We ran r2SCAN+D3(BJ) on monoclinic Ir1 Se4 Sn1 (#10) and found that its mean atomic volume is 22.2 Å³ per atom.
When Chevrel-phase NpMo6Se8 (R-3) (+1% biaxial strain in the (0001) plane) is calculated with MACE-MPA-0 (machine-learned potential), the mean atomic volume is 21.0 Å³ per atom.
Experiment gives C8H6BrN3O2 (P-1) a volume of 11.27 Å³/atom (298 K, diffraction). When triclinic C8H6BrN3O2 (#2) is calculated with rVV10, the mean atomic volume is 10.6 Å³ per atom.
We ran MEAM (force field) on tetragonal Al5 Ni4 Ti1 (#123) (+2% biaxial strain in the (001) plane) (remark: doubtful: it relaxed to a cell whose proportions differ from the given one's by over 8%) and found that its mean atomic volume is 13.2 Å³ per atom.
In experiments on BiSe (Fm-3m), the volume is 26.87 Å³/atom (diffraction). When nevskite (BiSe) (#164) is calculated with vdW-DF3-opt1, the mean atomic volume is 29.3 Å³ per atom.
When rhombohedral In2 Pd3 Sn3 (#166) is calculated with r²SCAN, the mean atomic volume is 20.6 Å³ per atom.
We ran r2SCAN+SOC on trigonal Ge7 Nb10 (#162) and found that its mean atomic volume is 16.7 Å³ per atom.
As measured, Br (Cmce) has a volume of 32.99 Å³/atom (170 K, diffraction). When orthorhombic Br (#71) is calculated with rev-vdW-DF2, the mean atomic volume is 29.9 Å³ per atom.